First-principles data

- alpha-Si3N4 in P31c: HSE06 calculated band gap 6.14 eV; vs expt.: optical gap 5.6 eV (powder, diffuse reflectance edge)
- Cu2BaGeSe2S2 in Ama2: DD-r2SCANH with spin-orbit coupling calculated band gap 2.22 eV
- ZnAg2SiO4 in Pc: r2SCAN calculated band gap 1.05 eV
- Al2Zn3Ni5 in C2/m: r2SCAN calculated band gap 0.00 eV
- Nb2TiBa2Cs2O10 in Cmce: r2SCAN calculated band gap 2.78 eV
- La2ZnO2 in I4/mmm: r2SCAN calculated band gap 0.00 eV
- SnNbO3F in Pna21: HSE06 calculated band gap 3.27 eV
- NaBTeO5 in Pna21: HSE06 calculated band gap 4.42 eV
- HfSc2O5 in P-1: r2SCAN calculated band gap 4.55 eV
- defect chalcopyrite zinc indium telluride: r2SCAN+rVV10 calculated band gap 1.37 eV; vs expt.: band gap 1.4 eV (roughly, a direct gap, at an unstated temperature, by optical absorption)
- Mo2RuIn17SbO36 in P1: r2SCAN calculated band gap 1.15 eV
- Ta4TiAlLa4CsO20 in P-1: r2SCAN calculated band gap 3.47 eV
- PaCa2N3 in Cmcm: r2SCAN calculated band gap 1.02 eV
- ordered Cd0.5Zn0.5Se0.5S0.5 in I212121: HSE06 calculated band gap 2.20 eV; vs expt.: Cd0.5Zn0.5Se0.5S0.5 (wurtzite, P63mc): band gap 2.43 eV (film, 300 K, optical transmission)
- Bi11Ni8Sc11 in C2: HSE06 calculated band gap 0.00 eV
- Rb2S (rubidium sulfide) in P63/mmc: HSE06+D3 calculated band gap 3.00 eV
- AgAlO2 in Pna21: HSE06 calculated band gap 2.40 eV; vs expt.: band gap 2.83 eV
- MoSb2Te in P-1: r2SCAN calculated band gap 0.00 eV
- K5Mo3O12H in P-1: r2SCAN calculated band gap 4.09 eV
- YNaTe2 in R-3m: HSE06 calculated band gap 1.86 eV
- PaCaF6 in Fm-3m: HSE06 calculated band gap 3.55 eV
- K2Ba5Mg4Mn8As12 in I4/mmm: HSE06 calculated band gap 1.13 eV
- monoclinic thulium niobate: HSE06 (remark: 4f levels left out) calculated band gap 5.21 eV
- PbSc11Ga4O24 in P1: HSE06 calculated band gap 2.00 eV